Computed values

[our DFT code (LDA, charged gate)] H|Ge2Si1|H at −0.5% strain with 6×10¹² electrons per cm²: electric-field-induced band gap shift = 23 meV, V_gate = 1.27 V, CET = 1.89 nm
[HSE06+D3] SrPb2O2Cl2 [C2/m]: computed band gap = 3.32 eV
[PBE] Mo2GaC MAX phase [P63/mmc]: volumetric mass density = 8.46 g/cm³, decomposition energy (negative if stable) = 15 meV/atom, E_coh = 5.91 eV atom⁻¹, density of states at the Fermi level = 0.58 per eV per atom; vs experiment: density = 8.79 g/cm³ (theoretical density from lattice parameters)
[evGW0 from r²SCAN] rock-salt BaO: lowest direct quasiparticle bandgap at the evGW₀ level = 4.06 eV; vs experiment: smallest direct gap = 3.98 eV (NaCl type, single crystal, 2 K, direct gap at X point)
[r²SCAN+D4] GeNF [R-3m]: net magnetization = 0.00 μB/atom
[PBE] SrCu4As2 [No. 166]: average volume per atom = 17.3 Å^3/atom; vs experiment: volume = 17.08 Å³/atom (diffraction)
[RPBE] La3Co4Ge2Si2(001) surface [No. 139]: hydrogen adsorption energy calculated with the RPBE functional = -0.25 eV, nitrogen adsorption energy calculated with the RPBE functional = -0.50 eV, RPBE adsorption energy difference E_ads(H) − E_ads(N) = 0.25 eV
[PBE] Sc2Ni2In [P4/mbm]: volumetric mass density = 6.20 g/cm³, decomposition energy (negative if stable) = 0 meV/atom, E_coh = 4.54 eV atom⁻¹, density of states at the Fermi level = 0.62 per eV per atom
[r2SCAN] LiPb2F5 [No. 12]: formation energy per atom = -2.65 eV atom⁻¹
[r2SCAN] KLi5Nb6O12 [No. 157]: volumetric mass density = 5.56 g/cm³, decomposition energy (negative if stable) = 21 meV/atom, E_coh = 5.94 eV atom⁻¹
[r2SCAN] SrMgPt [No. 62]: net magnetization = 0.00 μB/atom
[VASP (PBEsol)] magnesium-doped GaP with a dopant concentration of 10^17.35 cm⁻³, annealed at 550 °C after growth at 900 °C, an anion share of 0.4 and a hydrogen partial pressure of 10^−1 bar: base-10 logarithm of the hole concentration per cm³ = 17.31, acceptor binding energy = 0.0392 eV, thermodynamic supersaturation = -0.535 eV
[RPBE] LaCu2(10-11) surface [No. 191]: nitrogen adsorption energy calculated with the RPBE functional = -0.86 eV
[r2SCAN] UWB4 [No. 65]: max. atomic moment = 1.58 μ_B, magnetisation μ0M = 0.00 T, absolute spin polarisation at the Fermi level = 0.0 %, min(E_non-FM) − EFM = -25 meV per magnetic atom
[r2SCAN] Ba2CoNbO6 [No. 139], neutral V_O defect, O-rich: formation energy = 2.62 eV
[r2SCAN] GaAs: GaAs with 1 Te added and 3 As removed, in charge state −1, structure af545b: energy change from the start = -1.93 eV
[r²SCAN+rVV10] LaPtP [No. 194]: computed band gap = 0.00 eV
[RPBE] L10 PdHg(101) surface: DFT-RPBE H2 dissociation barrier starting from the gas-phase molecule = 0.55 eV, RPBE energy of the H2 dissociation transition state relative to the gas-phase molecule and clean surface = 0.55 eV, RPBE energy of H2 fragments coadsorbed on neighboring sites = 0.24 eV
[r²SCAN+rVV10] Ba2Ge [No. 62]: net magnetization = 0.00 μB/atom
[our DFT code (PBEsol)] Si: silicon with 2 P added and 3 Si removed, in charge state +1, structure 0a586d: energy change from the start = -0.46 eV
[HSE06] Cs2NbVO6 [P21]: computed minimum direct band gap = 4.64 eV
[r²SCAN+rVV10] LaRhP [No. 109]: volumetric mass density = 7.42 g/cm³, decomposition energy (negative if stable) = -86 meV/atom, E_coh = 5.93 eV atom⁻¹, density of states at the Fermi level = 0.49 per eV per atom
[r2SCAN] LaNi2P2 [No. 139]: volumetric mass density = 6.60 g/cm³, decomposition energy (negative if stable) = 14 meV/atom, E_coh = 5.06 eV atom⁻¹, density of states at the Fermi level = 0.61 per eV per atom
[r²SCAN+rVV10] LuIr2Ge2 [I4/mmm]: formation energy per atom = -0.75 eV atom⁻¹
[PBE] Mg3Cu5As4 [No. 6]: net magnetization = 0.00 μB/atom
[PBE] PaOs3 [No. 221]: net magnetization = 0.00 μB/atom
[a hybrid's calculation of manganese's light (HSE06 ΔSCF on r²SCAN+U's structure, scaled to measurement)] scheelite-type SrZnF4: Mn²⁺ emission energy = 2.18 eV
[r²SCAN+rVV10] ZnGaAsBr [No. 194]: net magnetization = 0.00 μB/atom
[r2SCAN] Lu3HfCN3 [R3m]: net magnetization = 0.00 μB/atom
[an optimally tuned hybrid (PBE-based)] LiSiBO4 [I-4]: computed difference between the minimum direct gap and the fundamental gap with the optimally tuned hybrid functional = 0.52 eV, tuned fraction of short-range exact exchange = 37.2 %, WF spread Ω for the orbital used to tune the hybrid = 1.63 Å²
[r²SCAN+rVV10] K3LuI6 [No. 148]: volumetric mass density = 3.88 g/cm³, decomposition energy (negative if stable) = 26 meV/atom, E_coh = 3.21 eV atom⁻¹
[HSE06] Li2Ce4N4S3 [I4/mmm]: computed minimum direct band gap = 2.20 eV